SnSi₃Ge₄ (space group Amm2), biaxially strained by -3% in the (010) plane, cell otherwise fixed by PBE => average nearest-neighbor distance 2.408 Å, shortest Ge–neighbor distance in the first coordination shell 2.369 Å, longest Ge bond length in the first coordination shell 2.573 Å
Mg₂Cd₃Co₃O₈ (space group Pm) by PBEsol (remark: not the ground state) => average of the 4 shortest interatomic distances from the Co site 1.956 Å
TaWSe4, sheet, +0.5% uniaxial strain in its plane, at right angles to a shortest lattice vector by PBE => resulting in-plane strain in the transverse direction -0.098 %
In₃Ga₂AlN₆ (space group P3m1), +1.5% shear deformation between [112̄0] and [11̄00] by PBEsol => average nearest-neighbor distance 1.990 Å, shortest N–neighbor distance in the first coordination shell 1.868 Å, longest N bond length in the first coordination shell 2.180 Å
AuHg₃ (space group Pm3̄m) by PBE => formation energy per atom 0.16 eV per atom
stishovite (SiO2) (space group P42/mnm) by PBEsol0 => calculated lowest direct band-gap energy E_dir 7.933 eV [observed: optical gap = 8.75 eV (single crystal, 290 K, optical absorption threshold)]
Ni₂Ag₃Cu₂Ga (space group Pmmm), biaxially strained by -3% in the (001) plane, cell otherwise fixed by PBE (remark: doubtful) => E_strained − E_unstrained 25.21 meV/atom, average in-plane normal stress (+ tensile, − compressive) -9.396 GPa
LuPdGe (space group P6₃mc) by r²SCAN => volume 18.9 Å³/atom
PbSbO3 (space group Fm-3m) by r²SCAN (remark: doubtful: the gap is so narrow that the bands may be inverted) => electron effective mass m* 0.23 m_e
SnGe₉Si₆ (space group P3m1) by CHGNet 0.3.0 (machine-learned potential) => volume 23.1 Å³/atom
V₂Se₅ (space group Pbam), under an applied pressure of 10 GPa by PBEsol => density of states within about 0.4 eV of the Fermi energy 0.651 states/eV per atom, spin polarization around the Fermi energy 16.97 %, maximum site-projected spin moment 0.747 Bohr magnetons
alpha-Fe by PET-OMat-S (machine-learned potential) => volume 11.4 Å³/atom [observed: volume = 11.76 Å³/atom (298 K, diffraction)]
Ni₆BSi₂ (space group P6̄2m) by PBE+SOC => density of states within about 0.2 eV of the Fermi energy 0.442 states/eV per atom
Ti₂TaMoSe₈ (space group Pmm2), (010)-plane biaxial strain: +2.4% by rev-vdW-DF2 => longest Se bond length in the first coordination shell 2.620 Å, out-of-plane strain ε_⊥ for the (010) orientation -1.238 %
aktashite (Cu₆Hg₃As₄S₁₂), [0001] axis strained uniaxially by -3% by PBEsol => electron effective mass m* 0.09 m_e
AlIn (space group P4/mmm), [001] axis strained uniaxially by +1.5% by PBE (remark: without LO-TO splitting) => highest phonon wavenumber at q = 0 (without LO–TO splitting) 192 cm^-1